Calculated properties

Compound	Symmetry	System	Functional	Remark	Magnetic moment per atom [μB per atom]	measured
tetragonal Mn₄Mg₄Si₃Ge	#107	-	PBEsol+SOC	not the ground state	0.64	-
orthorhombic FeMnB₂	#38	+4.5% biaxial strain in the (001) plane	AM05	-	0.78	unstrained FeMnB2 (alloy, Pnma): saturation moment per atom = 0.6816 μB (magnetometry)
cubic AlPt₂V	#225	-	AM05	-	0.44	-
CrAu3	Pm-3m	on the lattice of CrIr3	GGA-PBEsol	-	1.11	-